Simulation summary

Task: estimate the DFT-r2SCAN result for Te substituting for As in GaAlPAs in Pmm2 (10% Te).
Answer: unit cell dimension a 3.948 angstrom, lattice constant b 3.946 angstrom, c-axis lattice parameter 5.612 angstrom, average nearest-neighbor distance at the 4-coordinate dopant site 2.673 angstrom and volumetric strain based on volume per atom 1.419 %

Q: What does DFT-PBEsol give for Ag substituting for Ni in Ir2Ni in I4/mmm (1 in 9)?
A: The unit cell dimension a is 2.687 angstrom, the c-axis lattice parameter is 10.92 angstrom, the average nearest-neighbor distance at the 12-coordinate dopant site is 2.677 angstrom and the volumetric strain based on volume per atom is 1.845 %.

Task: estimate the DFT-r2SCAN result for an Y(Th) center (8-fold site) in Th5Pb3 in No. 193 (1 in every 20 substituted).
Answer: unit cell dimension a 9.521 angstrom, c-axis lattice parameter 6.527 angstrom, average nearest-neighbor distance at the 8-coordinate dopant site 3.307 angstrom and volumetric strain based on volume per atom -0.518 %

Q: What does DFT-r2SCAN give for a Mn(Co) center in AuCoO2 in No. 194 (1 in every 8 substituted)?
A: The unit cell dimension a is 2.895 angstrom, the c-axis lattice parameter is 12.22 angstrom, the average nearest-neighbor distance at the 6-coordinate dopant site is 1.975 angstrom and the volumetric strain based on volume per atom is 1.279 %.

Task: estimate the DFT-r2SCAN result for SrBeAsH in No. 129.
Answer: unit cell dimension a 3.908 angstrom and c-axis lattice parameter 8.947 angstrom

Task: estimate the DFT-r2SCAN result for RuWO5 in No. 38.
Answer: unit cell dimension a 3.728 angstrom, lattice constant b 3.913 angstrom, c-axis lattice parameter 12.32 angstrom, volumetric mass density 6.740 g/cc, nearest-neighbor distance averaged over all atoms 1.876 angstrom and separation of the closest pair of atoms 1.779 angstrom

Q: What does DFT-r2SCAN give for a Sn(Fe) center in cubic BaFeO3 (1 in every 8 substituted)?
A: The unit cell dimension a is 3.968 angstrom, the average nearest-neighbor distance at the 6-coordinate dopant site is 2.066 angstrom and the volumetric strain based on volume per atom is 2.281 %.

Task: estimate the DFT-r2SCAN result for a Zn(Cu) center (next to 6 Cu and 6 Ni) in CoNiCu2 in No. 187 (x_Zn = 6.25%).
Answer: unit cell dimension a 2.479 angstrom, c-axis lattice parameter 16.72 angstrom, average nearest-neighbor distance at the 12-coordinate dopant site 2.496 angstrom and volumetric strain based on volume per atom 0.390 %

Q: What does DFT-r2SCAN give for C substituting for N (site 2 of 2) in Hf4InN3 in P63/mmc (1 in 18)?
A: The unit cell dimension a is 3.213 angstrom, the c-axis lattice parameter is 25.37 angstrom, the average nearest-neighbor distance at the 6-coordinate dopant site is 2.239 angstrom and the volumetric strain based on volume per atom is 0.304 %.

Task: estimate the DFT-r2SCAN result for a S(N) center (next to 1 In and 5 Sc) in Sc2InN3 in No. 123 (1 in every 24 substituted).
Answer: unit cell dimension a 3.238 angstrom, c-axis lattice parameter 13.83 angstrom, average nearest-neighbor distance at the 6-coordinate dopant site 2.450 angstrom and volumetric strain based on volume per atom 2.165 %

Task: estimate the r2SCAN+D3(BJ) result for Zn2In2S5 in No. 160.
Answer: unit cell dimension a 3.862 angstrom, c-axis lattice parameter 45.43 angstrom, volumetric mass density 4.419 g/cc, nearest-neighbor distance averaged over all atoms 2.379 angstrom and average interlayer spacing 15.14 angstrom
As measured, it has a = 3.85, c = 46.27 Å (IIIa, 300 K).

Q: What does DFT-PBEsol give for a Sb(Co) center in L21 MnCo2Al (1 in every 16 substituted)?
A: The unit cell dimension a is 5.697 angstrom, the average nearest-neighbor distance at the 8-coordinate dopant site is 2.603 angstrom and the volumetric strain based on volume per atom is 3.897 %.

Q: What does DFT-r2SCAN give for Rh4CuZn3 in No. 139?
A: The unit cell dimension a is 4.206 angstrom and the c-axis lattice parameter is 11.91 angstrom.

Q: What does DFT-r2SCAN give for CsIF6 in No. 148?
A: The unit cell dimension a is 7.996 angstrom, the c-axis lattice parameter is 8.205 angstrom, the volumetric mass density is 4.099 g/cc, the nearest-neighbor distance averaged over all atoms is 2.139 angstrom and the separation of the closest pair of atoms is 1.998 angstrom.

Q: What does DFT-r2SCAN give for a Ba(W) center (5-fold site) in α-La2W2O9 (1 in every 4 substituted)?
A: The unit cell dimension a is 7.452 angstrom, the lattice constant b is 7.820 angstrom, the c-axis lattice parameter is 7.174 angstrom, the average nearest-neighbor distance at the 5-coordinate dopant site is 2.585 angstrom and the volumetric strain based on volume per atom is 10.10 %.

Task: estimate the DFT-r2SCAN result for RbSbTe2 in R-3m.
Answer: unit cell dimension a 4.509 angstrom and c-axis lattice parameter 25.73 angstrom

Task: estimate the DFT-r2SCAN result for Mn6Co5Ga in No. 65.
Answer: unit cell dimension a 4.098 angstrom, lattice constant b 12.31 angstrom, c-axis lattice parameter 5.842 angstrom, volumetric mass density 7.823 g/cc, nearest-neighbor distance averaged over all atoms 2.470 angstrom and separation of the closest pair of atoms 2.447 angstrom

Task: estimate the r2SCAN+rVV10 result for Cu2InBi2Se2O4 in No. 139.
Answer: unit cell dimension a 3.801 angstrom and c-axis lattice parameter 24.59 angstrom

Task: estimate the DFT-r2SCAN result for a Zn(Ga) center (site 1 of 2) in AgCuGa2Se2Te2 in No. 5 (x_Zn = 25%).
Answer: unit cell dimension a 8.212 angstrom, lattice constant b 11.89 angstrom, c-axis lattice parameter 5.860 angstrom, average nearest-neighbor distance at the 4-coordinate dopant site 2.539 angstrom and volumetric strain based on volume per atom -0.798 %

Q: What does DFT-PBEsol give for CrTi2ZrN4 in No. 123?
A: The unit cell dimension a is 4.292 angstrom and the c-axis lattice parameter is 4.296 angstrom.

Q: What does DFT-r2SCAN give for a Ge(Si) center (9-fold site) in MgRh6Si4 in No. 187 (1 in every 12 substituted)?
A: The unit cell dimension a is 7.014 angstrom, the c-axis lattice parameter is 3.644 angstrom, the average nearest-neighbor distance at the 9-coordinate dopant site is 2.515 angstrom and the volumetric strain based on volume per atom is 0.630 %.

Task: estimate the DFT-PBEsol result for KIBr6 in No. 12.
Answer: unit cell dimension a 8.471 angstrom, lattice constant b 11.71 angstrom and c-axis lattice parameter 6.489 angstrom

Q: What does DFT-r2SCAN give for an Al(Pb) center in Sr2CaPbS4 in No. 10 (x_Al = 16.7%)?
A: The unit cell dimension a is 7.237 angstrom, the lattice constant b is 4.186 angstrom, the c-axis lattice parameter is 7.279 angstrom, the average nearest-neighbor distance at the 6-coordinate dopant site is 2.805 angstrom and the volumetric strain based on volume per atom is -1.321 %.

Task: estimate the DFT-HSE06 result for K7TaAs4 in No. 31.
Answer: unit cell dimension a 10.28 angstrom, lattice constant b 9.190 angstrom and c-axis lattice parameter 8.368 angstrom
Experimentally, K7TaAs4 (Pmn21) has a = 10.173, b = 9.155, c = 8.305 Å (on the paper's own axes).